We ran DFT (r2SCAN) on orthorhombic Al₂Ca₃Si₂ in Immm and found that its density ρ is 2.229 g/cm3, its average nearest-neighbor distance ⟨dNN⟩ is 2.780 angstrom, its lattice parameter along the a axis is 4.084 angstrom, its cell length b is 4.554 angstrom, its lattice parameter c is 18.46 angstrom and its mean first-shell distance at the Ca site is 3.253 angstrom. Measurements on it find a = 4, b = 4.576, c = 18.24 Å (diffraction, on the paper's own axes).